Computed values

With GFN1-xTB (tight binding), we obtain for ZrPtSe4 (P2/m) (at 6 GPa) a calculated band gap of 0.00 eV.
Measurements on GaAs (F-43m) find a band gap of 1.42 eV (300 K). With HSE06, we obtain for rock-salt GaAs (Fm-3m) a calculated band gap of 0.00 eV.
Experiment gives AlGa2N3 (alloy, P63mc) a band gap of 4.09 eV (film, photoluminescence peak). Calculations on AlGa2N3 (Imm2, #44) with HSE06 yield a calculated band gap of 3.76 eV.
With MS2, we obtain for GePd2Pt4Si2 (Immm, #71) (+1.5% uniaxial strain along [010]) a calculated band gap of 0.00 eV.
With rSCAN, we obtain for AlC2Nb3 (P63/mmc, #194) a calculated band gap of 0.00 eV.
With PBE0, we obtain for BaCaO6Ti2 (I-42m, #121) (on the lattice of SrCaTi2O6) a calculated band gap of 4.40 eV.
With HSE06@PBE, we obtain for Hf3O8Sn (Pm-3m, #221) a calculated band gap of 2.18 eV.
With PBE, we obtain for Ag5CuSn2 (Pmm2) (+1% uniaxial strain along [010]) a calculated band gap of 0.00 eV.